Relaxed structures from a DFT study of β-Ga2O3 (C2/m) with Ta on 8.33% of the Ga sites (3.2×10²¹ cm⁻³); periodic array of neutral dopants, site beside 6 O, at the undoped r2SCAN lattice

They can include metastable forms, forms that only their symmetry keeps from distorting, and reference structures, such as a clean host or a free molecule. Many lattices were held, and may come from another functional.

A doped cell (11 Ga, 18 O and 1 Ta atoms), relaxed in r2SCAN on the undoped crystal's lattice:
30
Lattice="-1.3886 0 5.6408 6.1282 4.5596 0.0024 -6.1282 4.5596 -0.0024" pbc="T T T"
O -4.087 4.543 0.333
O 2.041 6.096 0.335
O 1.988 3.04 0.511
Ga -2.167 1.586 0.94
Ga -2.167 4.494 0.94
O -0.285 1.491 1.37
O -0.285 4.589 1.37
Ta -2.314 7.599 1.391
O -0.348 7.599 1.521
Ga -5.367 4.571 1.649
Ga 0.761 6.068 1.651
Ga 0.587 3.04 1.761
O -2.504 3.04 2.149
O 3.463 4.819 2.196
O -2.665 5.82 2.193
O -4.941 4.562 3.42
O 1.187 6.077 3.423
O 1.019 3.04 3.543
Ga -2.023 3.04 3.916
Ga 3.959 4.397 3.976
Ga -2.169 6.242 3.973
O -1.155 1.441 4.267
O -1.155 4.639 4.267
Ga 0.743 1.464 4.624
Ga 0.743 4.616 4.624
O -1.01 7.599 4.583
Ga 0.846 7.599 4.558
O -3.393 3.04 5.216
O -3.477 6.09 5.348
O 2.651 4.549 5.35

A doped cell (11 Ga, 18 O and 1 Ta atoms), relaxed in r2SCAN on the undoped crystal's lattice:
30
Lattice="-1.3886 0 5.6408 6.1282 4.5596 0.0024 -6.1282 4.5596 -0.0024" pbc="T T T"
O 2.193 3.04 0.257
O -4.104 4.564 0.333
O 2.024 6.075 0.335
Ga -1.995 7.599 0.972
Ga -2.258 1.556 1.069
Ga -2.258 4.523 1.069
O -0.396 1.642 1.412
O -0.396 4.438 1.412
O -0.172 7.599 1.415
Ga -5.417 4.694 1.669
Ga 0.712 5.945 1.671
Ta 1.068 3.04 1.772
O 3.511 4.492 2.185
O -2.617 6.148 2.183
O -2.692 3.04 2.254
O -4.952 4.56 3.442
O 1.176 6.079 3.445
O 1.36 3.04 3.603
Ga -2.06 6.064 3.948
Ga -2.114 3.04 3.999
Ga 4.069 4.575 3.95
O -1.052 1.542 4.255
O -1.052 4.538 4.255
O -1.094 7.599 4.255
Ga 0.865 4.633 4.633
Ga -5.263 6.007 4.631
Ga 0.809 7.599 4.567
O -3.464 3.04 5.28
O 2.78 4.593 5.304
O -3.349 6.047 5.302
